DFT results

Task: estimate the hybrid DFT (HSE06) result for AmCrCaO4 (No. 2).
Answer: calculated energy gap 3.01 eV

Q: What does hybrid DFT (HSE06) give for Ni3Ag2Cl8 (No. 12)?
A: The calculated energy gap is 3.55 eV.

Task: estimate the r2SCAN+rVV10 result for C4H9NO3 (No. 19).
Answer: calculated energy gap 5.20 eV

Q: What does hybrid DFT (HSE06) give for GdNaTe4 (No. 125)?
A: The calculated energy gap is 0.66 eV.

Q: What does hybrid DFT (HSE06) give for Ga2RaSb2O7 (No. 155)?
A: The calculated energy gap is 4.43 eV.

Task: estimate the DFT (r2SCAN) result for AlMn2Hf2 (No. 127).
Answer: calculated energy gap 0.00 eV

Task: estimate the r2SCAN+rVV10 result for ZrIn3F7 (No. 1).
Answer: calculated energy gap 2.30 eV

Task: estimate the hybrid DFT (HSE06) result for GaInSrF6 (No. 149).
Answer: calculated energy gap 4.79 eV

Task: estimate the DFT (r2SCAN) result for La3NiCu3 (C2/m).
Answer: calculated energy gap 0.00 eV

Q: What does DFT (r2SCAN) give for AlFeNb6 (No. 200)?
A: The calculated energy gap is 0.00 eV.

Q: What does hybrid DFT (HSE06) give for Bi2Zn2Ba2O (No. 194)?
A: The calculated energy gap is 0.36 eV.

Task: estimate the hybrid DFT (HSE06) result for CsVS2O8 (No. 147).
Answer: calculated energy gap 3.23 eV

Task: estimate the hybrid DFT (HSE06) result for MnNiY2O6 (No. 12).
Answer: calculated energy gap 2.77 eV
In experiments on MnNiY2O6 (monoclinic B-site ordered double perovskite, P21/c), the band gap is 1.68 eV (ceramic, UV-visible absorption).

Q: What does hybrid DFT (HSE06) give for CdK3H5 (No. 140)?
A: The calculated energy gap is 4.57 eV.

Q: What does hybrid DFT (HSE06) give for C19H11NO3 (No. 2)?
A: The calculated energy gap is 2.83 eV.

Q: What does hybrid DFT (HSE06) give for Al14Mg3O24 (No. 8)?
A: The calculated energy gap is 6.44 eV.

Q: What does DFT (r2SCAN) give for Ni3Mg2Si5 (No. 36)?
A: The calculated energy gap is 0.00 eV.

Task: estimate the hybrid DFT (HSE06) result for AuBi2GdO6 (No. 10).
Answer: calculated energy gap 2.16 eV

Task: estimate the r2SCAN+rVV10 result for MgCeTlS3 (No. 62).
Answer: calculated energy gap 0.89 eV

Q: What does r2SCAN+U give for Li4Co3Ti3Sn2O16 (Cm)?
A: The calculated energy gap is 1.44 eV.

Q: What does DFT (r2SCAN) give for CrW6Ti (No. 123)?
A: The calculated energy gap is 0.00 eV.

Task: estimate the GW (G0W0@r2SCAN) result for α-LaS2 (No. 14).
Answer: calculated energy gap 1.58 eV

Task: estimate the hybrid DFT (HSE06) result for Rb5AsS4F2 (No. 38).
Answer: calculated energy gap 3.21 eV

Q: What does hybrid DFT (HSE06) give for PuAg2K2Te4 (No. 12) (remark: HSE06 closes the semilocal gap, though in our runs on magnetic salts it nearly always widened so narrow a gap, so its electrons may have settled in another state)?
A: The calculated energy gap is 0.00 eV.